Crystal & Symmetry & Case & Theory & Result & measured \\
\hline
(210)-oriented Nb4WSi3 surface & I4/mcm, tetragonal & - & r2SCAN & work function 4.27 eV & - \\
TaNi2Pt & Pmn21, orthorhombic & - & r2SCAN & formation energy -0.54 eV/atom & - \\
In2RhTa3O6F12 & P-3, trigonal & - & r2SCAN+rVV10 & net magnetic moment 0.00 μB/atom & - \\
RbSbF4 & Ama2 & - & a switching path (energies and Berry phases in r2SCAN) & ideal switching field 28.1 MV/cm & - \\
GaAl2C & P-3m1 & - & r2SCAN & bulk modulus 112 GPa & - \\
(11-21)-oriented ThPt4Si surface & P6/mmm, hexagonal & - & PBEsol & surface energy 1.60 J/m2 & - \\
CoAl(BO3)2 & P2/c & - & r2SCAN & formation energy -2.42 eV/atom & - \\
CaScO(BO3) & Pnma, orthorhombic & - & r2SCAN & electronic permittivity by r2SCAN 3.35 & - \\
PbSeS & Ima2 & - & r2SCANh & formation energy -0.39 eV/atom & - \\
Si13As9 & P2/m & - & HSE06 & calculated band gap 1.54 eV & - \\
MoTc2Si & P42/mmc, tetragonal & - & r2SCAN & shear modulus 102 GPa; Young's modulus 274 GPa & - \\
Rb2YScS4 & R-3m, rhombohedral & - & r2SCAN & density 3.47 g/cm³; energy above competing phases 13 meV/atom; cohesive energy 4.75 eV/atom & - \\
Na2TiOS2 & P21/c, monoclinic & - & r2SCAN+rVV10 & shear modulus 18 GPa; Young's modulus 46 GPa & - \\
AlB2-type VB2 & P6/mmm, hexagonal & - & PBEsol & phonon-limited resistivity at 300 K along the best direction 6.16 μΩ cm; ratio of the highest to the lowest resistivity by direction 1.33; phonon-limited resistivity at 77 K by Ziman's formula 0.28 μΩ cm; rise of the phonon-limited resistivity with temperature at 300 K 0.497 % per K; Drude lifetime of the electrons at 300 K 17.4 fs; plasma energy in PBEsol 6.18 eV & - \\
LiBaSb & P63/mmc, hexagonal & - & r2SCAN+rVV10 & calculated band gap 1.04 eV & - \\
ScMgB4 & P6/mmm, hexagonal & - & r2SCAN & phonon-limited resistivity at 300 K 10.9 μΩ cm & - \\
β-InSe & P63/mmc & temperature: 300 & r2SCAN+rVV10 & lattice thermal conductivity in r2SCAN with dispersion forces at 300 K in the best direction 12.0 W/(m K); mean lattice thermal conductivity with one isotope of each element at 300 K by the Boltzmann equation in r2SCAN 8.75 W/(m K); share of the heat-carrying phonons' scattering that is by four-phonon collisions at 300 K by the Boltzmann equation in r2SCAN 16.6 %; free path beyond which half of the heat is carried at 300 K by the Boltzmann equation in r2SCAN 98.9 nm; lattice thermal conductivity along a at 300 K by the Boltzmann equation in r2SCAN 12.04 W/(m K); lattice thermal conductivity along b at 300 K by the Boltzmann equation in r2SCAN 12.04 W/(m K) & InSe (γ, R3m): thermal conductivity 10.42 W/(m K) (in the basal plane) \\
PbZrSi2Se6 & P312, trigonal & - & HSE06 & calculated least direct gap 2.00 eV & - \\
GaN & - & - & HSE06 & calculated least direct gap 3.20 eV & band gap 3.4 eV (wurtzite, optical) \\
CaMn2Si2 & I4/mmm, tetragonal & - & r2SCAN & largest atomic moment 3.48 μB; magnetisation 0.00 T; size of the spin polarisation at Fermi level 0.00 %; lead of parallel spins over the best other order -195 meV per magnetic atom & - \\
ZrNbC2 & P4/mmm, tetragonal & - & r2SCAN & density 7.13 g/cm³; energy above competing phases 40 meV/atom; cohesive energy 7.64 eV/atom; states at Fermi level 0.29 per eV per atom & - \\
HfNbN2 & R-3m, rhombohedral & - & a learned potential, on a structure that the potential relaxed and DFT didn't & volume by a learned potential, on a structure that it relaxed and DFT didn't 11.06 Å³ per atom; formation energy by a learned potential, on a structure that it relaxed and DFT didn't -1.518 eV per atom; energy above rivals by a learned potential, on a structure that it relaxed and DFT didn't 72 meV per atom & - \\
CdZnSb2 & P21/c, monoclinic & temperature: 600, bands: hse06, carriers: electrons, doping: 19 & strained cells' levels (r2SCAN, without spin-orbit coupling) & electrons' deformation potential 2.1 eV & - \\
CaLaAgS3 & Pnma, orthorhombic & - & r2SCAN & density 4.63 g/cm³; energy above competing phases 61 meV/atom; cohesive energy 4.81 eV/atom & - \\